Calculated properties

| crystal | symmetry | theory | result | observed |
|---|---|---|---|---|
| hcp Tm | P6₃/mmc | AM05 | polycrystalline shear modulus G 32.7 GPa; polycrystalline Young's modulus E 79.8 GPa; isotropic Poisson ratio ν 0.220; single-crystal elastic constant C11 91.6 GPa; single-crystal elastic constant C12 27.1 GPa; single-crystal elastic constant C13 23.4 GPa | shear modulus = 30.4 GPa, Young's modulus = 75 GPa, Poisson's ratio = 0.213 (hcp, 300 K), C11 = 92.5 GPa (ultrasonic velocities at room temperature), C12 = 33.5 GPa (ultrasonic velocities at room temperature) |
| 2H-MoSe2 | P63/mmc | DFT-HSE06 | atomic volume 23.2 Å³/atom | - |
| Fe₂MnSi | Fm3̄m | B3LYP | spin magnetic moment of Fe 2.59 Bohr magnetons; spin magnetic moment of Mn 3.71 Bohr magnetons | ordered moment = 2.3 μB (L2_1 full Heusler, for Mn, neutron diffraction) |
| bcc Cs | - | HSE06+D3 | polycrystalline shear modulus G 0.858 GPa; polycrystalline Young's modulus E 2.29 GPa; isotropic Poisson ratio ν 0.334; single-crystal elastic constant C11 2.7 GPa; single-crystal elastic constant C12 2.1 GPa; single-crystal elastic constant C13 2.1 GPa | shear modulus = 0.647 GPa (A2 (bcc)), Young's modulus = 1.75 GPa (298 K), Poisson's ratio = 0.295 (bcc, 298 K), C11 = 2.47 GPa (bcc), C12 = 2.06 GPa (cubic, single crystal, 78 K) |
| NaInSe₂ | R3̄m | rVV10 | computed VBM–CBM gap 0.73 eV | - |
| HoIr | Pm-3m | rev-vdW-DF2 | heat of formation -0.90 eV atom⁻¹ | formation enthalpy = -161 kJ/mol, or -0.836 eV/atom (298 K, high temperature calorimetry) |
| La₄FeSb₂Se₁₀ | Pbcm | DFT-HSE06 | cell length a 15.636 angstrom; cell parameter along the b axis 7.951 angstrom; lattice constant c 13.962 angstrom | a = 15.596, b = 7.869, c = 13.96 Å (293 K, diffraction, on the paper's own axes) |
| Ag₂PdO₂ | Immm | BLYP | atomic volume 15.5 Å³/atom | volume = 13.56 Å³/atom (diffraction) |